Computed values

Au2Ag3 (I4/mmm) by SCAN → N(E) within ~0.2 eV of EF 0.279 states/eV per atom
AgSbTe2 (Amm2) by r²SCAN → cell volume per atom 28 Å^3/atom [experiment: AgSbTe2 (P4/mmm): volume 27.91 Å³/atom (293 K, diffraction)]
ordered Mg0.5Zn0.5Se (R3m) by SevenNet-0 (machine-learned potential) → heat of formation -1.0 eV/atom
ordered Sr0.5Ba0.5ZrO3 (P4/mmm) by r²SCAN → volumetric mass density 5.730 g/cm³, mean nearest-neighbor separation 2.253 angstrom, unit-cell parameter a 4.178 angstrom, c-axis length 8.356 angstrom, mean bond length between the Zr site and its 6 nearest neighbours 2.089 angstrom
Sc3NiGa3Ge2 (P-62m) by DFT-LDA → N(E) within ~0.2 eV of EF 0.511 states/eV per atom
beta-MgMoO4, biaxial ε∥ = -1.5%, (001) plane by PBEsol0 → theoretical band gap 6.0 eV [experiment: unstrained MgMoO4 (C2/m): band gap 4.97 eV (single crystal, optical absorption edge)]
Cu4Cd3PbBi4 (P-43m) by rSCAN → N(E) within ~0.4 eV of EF 0.332 states/eV per atom
Nb5CoZn4 (P4/mmm) by r2SCAN+rVV10 → heat of formation -0.1 eV/atom
Ag2InSbSe4 (I-4m2), biaxial ε∥ = -0.5%, (001) plane by r²SCAN → relative change in the (001) interplanar spacing 0.462 %
Hf2MoMn3 (R-3m) by MACE-MPA-0 (machine-learned potential) → incompressibility 181 GPa
ordered La4BiTe2Se0.5S0.5 (C2/m) by r²SCAN → cell volume per atom 33 Å^3/atom
IrGe2 (Fm-3m) by MACE-MPA-0 (machine-learned potential) (remark: without LO-TO splitting) → top zone-centre optical mode 178 cm^-1
KB2AsO6 (R-3) by RPA@r2SCAN → heat of formation -2.2 eV/atom
La2Mn17 (R-3m) by PET-OMat-S (machine-learned potential) → heat of formation 0.0 eV/atom
CaSn2ZnO4 (Imm2) by r2SCAN+D3(BJ) → mh* (harmonic average over directions) 0.497 m_e
hcp Ti, biaxial ε∥ = +0.5%, (11-20) plane by GGA-PBEsol → N(E) within ~0.2 eV of EF 1.145 states/eV per atom, mean Fermi velocity ⟨vF⟩ 2.534 10⁵ m/s, E_strain 0.295 meV per atom, mean biaxial stress (tension positive) 0.935 GPa
AlBiTe (Pnma) by LAK → median energy of optical excitations 3.645 eV
CS14 (R-3m), under an applied pressure of 0.5 GPa by r2SCAN+rVV10 → theoretical band gap 2.7 eV
wurtzite GeC (P63mc), -0.75% biaxial strain in the (0001) plane by PBEsol+D3 → theoretical direct gap Eg,dir 3.208 eV
Pd6MnNiS8 (P2/m), uniaxial [100] strain of +0.5% by r²SCAN → net spin moment 0.3 μB per atom
U2RhC2 (I4/mmm) by MACE-MPA-0 (machine-learned potential) → softest optical mode frequency at q = 0 (negative if unstable) 82.76 cm^-1
CaMgOS (P63mc) by HSE → theoretical band gap 4.7 eV
C5FeO5 (C2/c), biaxial ε∥ = +2.4%, (100) plane by r2SCAN+D3(BJ) → E_strain 0.992 meV per atom, mean biaxial stress (tension positive) 0.400 GPa
HfO2 (Pbcn), uniaxial [001] strain of +0.75% by SevenNet-0 (machine-learned potential) → cell volume per atom 12 Å^3/atom [experiment: unstrained HfO2 (P21/c): volume 11.53 Å³/atom (diffraction)]